Computed values

orthorhombic ordered AgBr0.5Cl0.5 (space group Cmmm, #65) by GGA-PBEsol (remark: without LO-TO splitting) -> highest zone-center phonon 206 cm-1
cubic wolfram (space group Pm-3n, #223) by GGA-PBEsol -> volume 16.0 Å³/atom [observed: volume 16.42 Å³/atom (diffraction)]
tetragonal Pd-Pt-Cu compound Pd2PtCu (space group P4/mmm, #123) by EAM (force field) -> volume 14.1 Å³/atom
monoclinic La6Sb2BiAs3 (space group C2, #5) by HSE -> density of states within about 0.4 eV of the Fermi level 0.091 states/eV per atom, energy of mixing from La3SbAs2 and La3SbBi2 in the Immm structure 10.88 meV/atom
tetragonal Ti-Fe-Co-Al compound Ti2FeCoAl8 (space group I4/mmm, #139) by r²SCAN (remark: without LO-TO splitting) -> highest zone-center phonon 431 cm-1
rhombohedral In5Al3P4Sb4 (space group R3m, #160) by PET-OMat-S (machine-learned potential) -> lowest optical phonon at the zone centre (negative if imaginary) 21.73 cm⁻¹
hexagonal Pd-Ag-Zn compound Pd2AgZn6 (space group P-62m, #189) by vdW-DF3-opt2 -> volume 14.7 Å³/atom
orthorhombic Fe-Zn-Ga-Al compound Fe4ZnGa3Al4 (space group Imm2, #44) by GGA-PBEsol (remark: doubtful: the average over energy may be far from the value at the Fermi level itself, and can even change the other way) -> density of states within about 0.4 eV of the Fermi level 0.672 states/eV per atom
tetragonal ordered Ta2Al0.5Ga0.5 (space group I422, #97) by r²SCAN -> density 13.44 g/cm³, mean distance to the nearest neighbour 2.649 Å, lattice constant a 6.309 Å, lattice constant c 5.094 Å, mean distance from the Ga site to its 10 nearest neighbours 2.669 Å
Ba3Y (space group P-6m2) by HSE -> volume 53.4 Å³/atom
tetragonal Ru-Rh-Sn compound RuRh3Sn8 (space group P422, #89) by r²SCAN -> formation energy -0.30 eV/atom
Mg2AuN (space group R3m) by PET-OMAD-S (machine-learned potential) -> lowest optical phonon at the zone centre (negative if imaginary) 87.54 cm⁻¹
tetragonal AgCdPO4 (space group I-4, #82) by MACE-MPA-0+D3(BJ) (machine-learned potential) -> lowest optical phonon at the zone centre (negative if imaginary) 31.89 cm⁻¹
1T-HfSe2 (space group P-3m1), at 6 GPa by PBEsol on HSE06 bands + SOC -> electron mobility at 300 K (mean over directions) 70.99 cm²/(V s), electron mobility at 300 K (in the basal plane) 83.10 cm²/(V s), electron mobility at 300 K (along c) 46.78 cm²/(V s), hole mobility at 300 K (mean over directions) 169.4 cm²/(V s), hole mobility at 300 K (in the basal plane) 110.7 cm²/(V s), hole mobility at 300 K (along c) 286.8 cm²/(V s) [observed: HfSe2 (P-3m1): electron mobility 1.589 cm²/(V s) (single crystal, Hall mobility, n-type, iodine-transported crystal, Hall effect)]
monoclinic Ba2N2H (space group C2/c, #15), +2% biaxial strain parallel to (001), zero out-of-plane strain by SevenNet-0 (machine-learned potential) (remark: without LO-TO splitting) -> highest zone-center phonon 1329 cm-1
Li6YLuAs4 (space group C2/m) by GGA-PBEsol -> volume 16.7 Å³/atom